Computed values

ordered Mg0.5Zn0.5O (C2/m), at 16 GPa
functional: HSE06
computed band gap: 4.4 eV
experiment: Mg0.5Zn0.5O (alloy, P63mc): band gap 4.5 eV (film)

Ti4SnSiN2 (P-6m2)
functional: PBEsol
energy of formation: -1.3 eV per atom

C2N2 (Pbca), -1% biaxial strain in the (001) plane
functional: rev-vdW-DF2
volume: 16 Å³ per atom

B2Al3N3P2 (R3m)
functional: SevenNet-0 (machine-learned potential)
energy of formation: -0.6 eV per atom

Cs2InCl5 (P4/mmm), -0.5% uniaxial strain along [100]
functional: HSE06
remark: doubtful
hole mass (harmonic mean over directions): 1.871 m_e

Ag13In3 (Amm2), -1% uniaxial strain along [100]
functional: HSE06
computed band gap: 0.0 eV

AgCu4S4 (P-3m1)
functional: PET-OMat-S (machine-learned potential)
energy of formation: -0.2 eV per atom

Ge2Si7C (R3m)
functional: PET-OMat-S (machine-learned potential)
lowest optical phonon at the zone centre (negative if imaginary): 65.97 cm⁻¹

GdCu2O4 (I4_1/a)
functional: MACE-MPA-0 (machine-learned potential)
shear modulus (Hill average): 52.24 GPa
Young's modulus (Hill average): 140.3 GPa
elastic constant C11: 196.8 GPa
elastic constant C12: 103.6 GPa
elastic constant C13: 107.9 GPa
elastic constant C33: 350.0 GPa

C10H6O2 (P-1)
functional: r²SCAN+rVV10+SOC
remark: doubtful
mean electron mass: 2.16 electron masses

Sb2O3 (Pccn), -2.25% uniaxial strain along [001]
functional: PBEsol
mean transverse strain: 0.440 %

SbNiF6 (R-3)
functional: r²SCAN
volume: 14 Å³ per atom

C4H5NO4S (P-1)
functional: LDA
mean electron mass: 2.69 electron masses

bismuth selenide bromide (BiSeBr) (P2_1/m)
functional: rev-vdW-DF2
onset of strong absorption (10 per μm): 2.240 eV
reflectance at 589 nm: 37.20 %
refractive index at 589 nm: 4.108
extinction coefficient at 589 nm: 0.271
refractive index at 193 nm: 0.634
extinction coefficient at 193 nm: 1.258

wolframite-type zinc tungsten oxide, on the lattice of MnWO4
functional: r²SCAN
mean distance to the nearest neighbour: 1.892 Å
mean distance from the Zn site to its 6 nearest neighbours: 2.146 Å

Ag7Al (Fmmm)
functional: SevenNet-0 (machine-learned potential)
bulk modulus: 91 GPa

C5H13N3O3 (P-1), -2% biaxial strain in the (001) plane
functional: HSE06+D3(BJ)
remark: doubtful
mean electron mass: 6.84 electron masses

RbSmO2 (R-3m), +0.75% uniaxial strain along [0001]
functional: PBEsol
net moment: 1.2 μB per atom

K2CdZnF6 (Fm-3m)
functional: r²SCAN
remark: doubtful
hole mass (harmonic mean over directions): 1.077 m_e

Co3PtNi2 (P3m1)
functional: SevenNet-l3i5 (machine-learned potential)
bulk modulus: 140 GPa

Nb3Al2 (P4/mbm), at 20 GPa
functional: MS2
density of states within about 0.2 eV of the Fermi level: 0.358 states/eV per atom

CuNbO3 (P21/c)
functional: HLE16
median energy of the optical transitions: 3.501 eV

Sn3S5Te (P31m)
functional: HSE06+D3(BJ)
computed band gap: 1.7 eV

SrCuSF (P4/nmm)
functional: PBEsol
mean electron mass: 0.32 electron masses